BeCd$_{3}$SSe$_{3}$ (P3m1, trigonal); SCAN0; calculated band-gap energy: 2.72 eV
SnCoCuAg (Pmmm, orthorhombic), sheared by +3% between the [010] and [100] axes; r2SCAN meta-GGA; calculated band-gap energy: 0.00 eV
lithium aluminum diselenide (I$\bar{4}$2d, tetragonal); TM; calculated band-gap energy: 3.05 eV [experiment: LiAlSe2 (Pna21): band gap 3.6 eV (powder, optical band gap)]
HgIrS$_{4}$ (P2/m, monoclinic); v2-sregTM; calculated band-gap energy: 0.00 eV